Computed values

YLi2RbCl6 (R-3) (sheared by +1.8% between the [0001] and [1-100] axes) was studied in TASK, where its calculated band gap Eg equals 6.98 eV.
Within r2SCAN, Sn2GaCuBa (I4mm) is found to have a ρ0λ along c of 31.71 10⁻¹⁶ Ω m².
Within r2SCAN, AlHfTi6 (P-6m2) (biaxially strained by +1% in the (0001) plane) is found to have a cell volume per atom of 17.9 Å3/atom.
Within r2SCAN, SrAl2O4 (strontium monoaluminate) (Fd-3m) is found to have a cell volume per atom of 11.6 Å3/atom. When SrAl2O4 (P21) is measured, the volume is 13.71 Å³/atom (diffraction).